At the DFT (PBE) level, the (101̄0) face of wurtzite HgTe in P6₃mc (film thickness 4.0 Å) shows a calculated Eg (direct) of 0.970 eV. Measurements on bulk HgTe (zincblende, F-43m) find a band gap of 0.0 eV (298 K, zero-gap, direct).
At the HSE06@PBE level, InP (indium phosphide) shows a calculated Eg (direct) of 1.377 eV. In the lab, it shows a band gap of 1.35 eV (300 K).
At the HSE06@PBE level, SnSi2O6 in C2/c shows a calculated Eg (direct) of 4.902 eV.
At the DFT (PBE) level, the (001) face of β-Ga₂O₃ in C2/m (film thickness 5.7 Å) shows a calculated Eg (direct) of 1.316 eV. When bulk Ga2O3 (β, C2/m) is measured, the smallest direct gap is 4.9 eV (ARPES).
At the DFT (PBE) level, the (001) face of NbSeBr in F4̄3m (film thickness 10.3 Å) shows a calculated Eg (direct) of 0.292 eV.
At the DFT-LDA level, Al₄GeO₈ in C2/m shows a calculated Eg (direct) of 4.032 eV.
At the HSE06 hybrid DFT level, brookite (TiO₂) shows a calculated Eg (direct) of 3.858 eV. In the lab, TiO2 (Pbca) shows a band gap of 3.0 eV (brookite).
According to GLLB-SC, ordered WS₀.₅Se₁.₅ in C2/m has a calculated Eg (direct) of 1.821 eV.
According to PBE0@PBE, the (010) surface of HfZrO4 in Pmmn (5.4 Å film) has a calculated Eg (direct) of 5.039 eV.
According to r2SCAN meta-GGA, TlPbI₃ (thallium lead iodide) in Cmcm has a calculated Eg (direct) of 2.525 eV. Measurements on it find a band gap of 2.3 eV.
At the HSE06@PBE level, α-NaFeO2-type KBiS₂ shows a calculated Eg (direct) of 2.435 eV. When KBiS2 (alloy, Fm-3m) is measured, the band gap is 1.23 eV (diffuse reflectance).
According to HSE06@PBE, a free-standing 2D crystal of orthorhombic GeSe (layer number N = 1) has a calculated Eg (direct) of 1.488 eV. Experimentally, GeSe (Pnma) has a smallest direct gap of 1.52 eV (nanostructure, 4 layers, diffuse reflectance).